DFT results

Mg₂GeO₄ [C2/m, monoclinic] was studied in rigid-ion Morse (force field), where its VRH shear modulus G equals 57.36 GPa, its Young's modulus (Voigt–Reuss–Hill average) equals 151.9 GPa, its isotropic Poisson ratio (VRH) equals 0.324, its longitudinal sound speed in the polycrystalline material equals 7.101 km/s, its transverse sound velocity v_t of the polycrystalline aggregate equals 3.625 km/s and its θ_D from elastic constants equals 560.0 K. Measurements on Mg2GeO4 (Pnma) find a transverse speed of sound of 4.22 km/s (polycrystal, 98.3% dense, 293 K, ultrasonic). Measurements on Mg2GeO4 (olivine structure, Pnma) find a longitudinal speed of sound of 7.4 km/s (polycrystal, bulk density 4.028 g/cm3). Measurements on Mg2GeO4 (spinel, Fd-3m) find a shear modulus of 110 GPa (single crystal, 298 K).
Ba₂TlNbO₆ [R3̄, rhombohedral] was studied in hybrid DFT (HSE06), where its cell volume per atom equals 14.8 A^3/atom.
Within hybrid DFT (HSE06), rocksalt SnS [Fm3̄m, cubic] (remark: doubtful: it includes the strain energy of another functional's geometry) is found to have a formation energy per atom of -0.33 eV/atom. In the lab, SnS (Pnma) shows a formation enthalpy of -105 kJ/mol.
Within DFT (r2SCAN), Ca₂MoSeO₈ [I4̄, tetragonal] (under +3.6% shear between [110] and [001]) is found to have a ΔE vs. the undeformed cell of 2.075 meV atom⁻¹ and a σ_shear of 1.432 GPa.
SiO₂ [Cc, monoclinic] was studied in PET-MAD-S 1.6 (machine-learned potential), where its cell volume per atom equals 15.0 A^3/atom. In experiments on SiO2 (Cc), the volume is 14.74 Å³/atom (diffraction).
Within rVV10, C8H7SbTe2 [P21] (-1.5% biaxial strain in the (001) plane, other dimensions held) is found to have a calculated E_g^dir of 0.679 eV.
Within hybrid DFT (HSE06), PbCdSe₂ [P3m1, trigonal] (8 GPa) is found to have a calculated E_g^dir of 1.401 eV and a directional harmonic mean hole mass ⟨1/m_h*⟩⁻¹ of 0.669 m₀.
Within PET-MAD-S 1.6 (machine-learned potential), Hf₂S [P6₃/mmc, hexagonal] is found to have a cell volume per atom of 19.4 A^3/atom.
zincblende Si₀.₅Sn₀.₅ was studied in B3LYP (remark: doubtful: the result may have an error that comes from the set-up or the analysis), where its photon energy at which the absorption coefficient reaches 10 μm⁻¹ equals 2.249 eV, its spectral reflectance at 589 nm equals 41.09 %, its index of refraction at 589 nm equals 4.557, its optical constant k at λ = 589 nm equals 0.248, its index of refraction at 193 nm equals 0.897 and its optical constant k at λ = 193 nm equals 2.719.
VZr₅C₆ [C2/m, monoclinic] (cell parameters taken from HfZr₅C₆) was studied in DFT (r2SCAN), where its density of electronic states g(E) within roughly 0.4 eV on either side of the Fermi level equals 0.279 states/eV per atom.
Within DFT (r2SCAN), ZnMoO₄ [I4₁/a, tetragonal] is found to have a density of 5.563 g/cm3. Experiment gives ZnMoO4 (P-1) a density of 4.34 g/cm³.
TiPtTe4 [P-3m1] was studied in optB88-vdW, where its density of electronic states g(E) within roughly 0.4 eV on either side of the Fermi level equals 0.580 states/eV per atom.
Within rVV10, AtIBr₂ [Cmc2₁, orthorhombic] (4 GPa) (remark: doubtful: the gap is so narrow that the bands may be inverted) is found to have a directional harmonic mean hole mass ⟨1/m_h*⟩⁻¹ of 1.312 m₀.
Ti₂TaSn [P4₂/mmc, tetragonal] (biaxial ε_∥ = -2%, (001) plane) was studied in DFT-PBEsol, where its cell volume per atom equals 17.2 A^3/atom.
NaAc₂OsSe₆ [Fm3̄m, cubic] was studied in DFT-PBEsol, where its cell volume per atom equals 24.7 A^3/atom.
Li₂HgSiSSe₃ [Cm, monoclinic] was studied in hybrid DFT (HSE06), where its calculated band gap E_g equals 2.27 eV.